Calculated properties

Compound & Space group & System & measured & Theory & Remark & Result \\
\hline
NiPt$_2$Zn & Cmmm & - & - & PET-OMat-S (machine-learned potential) & - & volume per atom 14 Å^3/atom \\
eta-AuSn4 & Ccce & +1.6% uniaxial strain along [001] & - & r2SCAN & - & longest Au–neighbour distance in the first coordination sphere 2.911 angstrom; mean ε$_{trans}$ -0.458 % \\
VTe2 & P-3m1 & - & VTe2 (C2/m): volume = 24.47 Å³/atom (diffraction) & rVV10 & - & volume per atom 27 Å^3/atom \\
HfTe & P$\bar{6}$m2 & - & - & HSE06 & - & calculated band gap 0.0 eV \\
CdHgS$_4$Zn$_2$ & P$\bar{4}$2m & - & - & vdW-DF-cx & - & m$_e$* 0.11 m0 \\
BaSi$_6$Y$_2$ & R$\bar{3}$m & - & - & PET-OMat-S (machine-learned potential) & - & volume per atom 21 Å^3/atom \\
CuAlTe2 & I-42d & -2.4% biaxial strain in the (001) plane, other dimensions held & - & PBEsol+D3 & without LO-TO splitting & highest Γ-point phonon frequency 356 1/cm \\
CdSeTe$_3$Zn$_3$ & Amm2 & +1% biaxial strain in the (010) plane & - & GLLB-SC & - & calculated band gap 1.4 eV \\
LiScC & F-43m & - & - & QSGW & - & calculated lowest direct bandgap 2.051 eV \\
CaPdCu4 & F-43m & - & - & r2SCAN & - & formation energy from the elements -0.2 eV atom⁻¹ \\
AlB$_3$N$_3$P & R3m & - & - & LDA & - & calculated band gap 0.0 eV \\
Cl$_2$NbSe$_2$ & C2/m & - & - & rVV10 & - & formation energy from the elements -1.0 eV atom⁻¹ \\